Calculated properties

BaSc$_{2}$Se$_{6}$Sr in Cm | r²SCAN | mean first-shell distance ⟨R⟩ for the Se site 2.836 Å
CoIn$_{2}$Sc$_{3}$ in P4/mmm | PBEsol+SOC | net magnetization 0.06 Bohr magnetons per atom
MgCoNi2C in P4/mmm | LDA (VWN) | electronic density of states near the Fermi level (within about 0.2 eV) 0.673 states/eV per atom
HfN$_{3}$NbTi in P312 | PET-OMat-S (machine-learned potential) | lowest ω$_{opt}$(Γ) (< 0 if imaginary) 119.8 1/cm
Ge$_{2}$LaRh$_{2}$ in I4/mmm | HSE06 | calculated band gap E$_{g}$ 0.00 eV
Au$_{2}$BaCaMg in I$\bar{4}$m2 | HSE06 | calculated band gap E$_{g}$ 0.00 eV
NP$_{3}$Pt$_{2}$ in P2$_{1}$ | WC (remark: doubtful: it includes the strain energy of another functional's geometry) | formation energy per atom -0.48 eV atom⁻¹
S$_{6}$W$_{2}$Zr in C2/m | rVV10 | calculated band gap E$_{g}$ 0.00 eV
Mg4ZnO5 in Immm, at 2 GPa | r²SCAN | orientation-averaged phonon thermal conductivity at 300 K 23.04 W m-1 K-1 | mean phonon thermal conductivity κ$_{ph}$ at 300 K, excluding phonon-isotope scattering 24.08 W m-1 K-1
AsF$_{3}$O$_{4}$Sn$_{3}$ in R3 | HSE06 | CBM effective mass 1.00 m_e
AlGaO$_{2}$S$_{2}$Zn in C2, biaxially strained by -2% in the (001) plane | LDA | calculated band gap E$_{g}$ 1.16 eV
rhombohedral BaBiO$_{3}$ in R$\bar{3}$, biaxially strained by +1.5% in the (11$\bar{2}$0) plane | GGA-PBEsol | atomic volume 16.5 Å^3/atom; vs experiment: unstrained BaBiO3 (R-3): volume 16.52 Å³/atom (diffraction)
Al$_{4}$InPtY in P4/mmm | SevenNet-l3i5 (machine-learned potential) | lowest ω$_{opt}$(Γ) (< 0 if imaginary) 48.71 1/cm
Ag$_{2}$La$_{2}$SiSn in P3m1 | HSE03 | calculated band gap E$_{g}$ 0.00 eV
MnFeAl in P4/nmm | rMS-RPBEl | net magnetization 0.77 Bohr magnetons per atom
CoMo$_{6}$Ru in Pm$\bar{3}$ | GGA-PBEsol | bulk elastic modulus 280 GPa
M'-LuO$_{4}$Ta in P2/c | DD-RSH-CAM | calculated direct band gap 7.439 eV
SZr in P4/nmm | r²SCAN | electronic density of states near the Fermi level (within about 0.2 eV) 0.621 states/eV per atom | average electron speed at the Fermi level 5.092 10⁵ m/s
SiSn$_{9}$ in R3m, biaxially strained by +3% in the (0001) plane | GGA-PBEsol (remark: without LO-TO splitting) | maximum zone-center phonon frequency (no LO-TO splitting) 286 1/cm
ZnCN2 in I-42d, at 6 GPa | HSE06 | ΔV/V -9.569 %
TiCuZnAl in Pmmm | GGA-PBEsol | atomic volume 14.0 Å^3/atom
Te$_{2}$Zr in R$\bar{3}$m | HSE06+D3(BJ) (remark: without LO-TO splitting) | maximum zone-center phonon frequency (no LO-TO splitting) 234 1/cm
LaSnZn in P4/nmm | r2SCAN-L (remark: doubtful: it includes the strain energy of another functional's geometry) | formation energy per atom -0.62 eV atom⁻¹
Ru2PtNi in Cmmm, +1.6% biaxial strain in the (100) plane | r²SCAN | electronic density of states near the Fermi level (within about 0.2 eV) 1.438 states/eV per atom | average electron speed at the Fermi level 3.656 10⁵ m/s | direction-averaged Drude plasma frequency 7.548 eV | ρ$_{0λ}$ averaged over transport directions 4.259 10⁻¹⁶ Ω m² | energy difference ΔE with respect to the unstrained lattice 9.082 meV/atom | mean biaxial stress (tension positive) 6.711 GPa